With HSE06, we obtain for CaPbSe2 (R-3m) a mean electron mass of 0.22 electron masses.
With PET-OMat-S (machine-learned potential), we obtain for ScNbMoGa (P4mm) (+0.5% biaxial strain in the (110) plane) (remark: without LO-TO splitting) a top optical phonon of 248 cm⁻¹.
Calculations on Ag2Zr2Zn (I4/mmm) with HSE06 yield a density of states within about 0.2 eV of the Fermi level of 0.622 states/eV per atom.
Calculations on ordered In0.75Ga0.25Sb (R3m) with PBEsol yield a bulk modulus of 44 GPa.
With DD-RSH-CAM, we obtain for K2AuAgS2 (C2/m) a calculated smallest direct gap of 3.561 eV.
With HISS+SOC, we obtain for ordered Ga0.5Al0.5BAs2 (Amm2) a calculated smallest direct gap of 1.524 eV and a hole mass (harmonic mean over directions) of 0.213 m_e.
With PBEsol, we obtain for RbSnSe2F (P21/m) a volume of 26 Å³ per atom.
With r²SCAN+D3(BJ), we obtain for PtSe2 (R-3m) (at 0.5 GPa) a lowest optical phonon at the zone centre (negative if imaginary) of 178.7 cm⁻¹.
Calculations on cubic CdS (F-43m) with PBEsol yield a bulk modulus of 62 GPa. In the lab, CdS (P63mc) shows a bulk modulus of 62 GPa.
Calculations on SrPd4Ag (F-43m) with BLYP yield a density of states within about 0.2 eV of the Fermi level of 0.730 states/eV per atom.
With r2SCAN, we obtain for Pt8Cu (I4/mmm) a volume of 15 Å³ per atom.
Calculations on BeCd3Te3S (Cm) with r2SCAN (remark: without LO-TO splitting) yield a top optical phonon of 498 cm⁻¹.
With GFN1-xTB (tight binding), we obtain for Ga2AlP2As (P3m1) (+1.2% biaxial strain in the (0001) plane) a volume of 23 Å³ per atom.
With rVV10, we obtain for Nb3MoS8 (R3m) (-1.5% biaxial strain in the (0001) plane) a density of states within about 0.4 eV of the Fermi level of 0.644 states/eV per atom, an energy relative to the unstrained cell of 6.578 meV/atom and a mean in-plane stress, positive in tension of -3.624 GPa.
Calculations on SbSeCl (C2/m) (+3% biaxial strain in the (100) plane, other dimensions held) with HSE06+D3 yield a calculated band gap of 1.5 eV.
With HISS, we obtain for NbWCN (Amm2) a density of states within about 0.2 eV of the Fermi level of 0.061 states/eV per atom.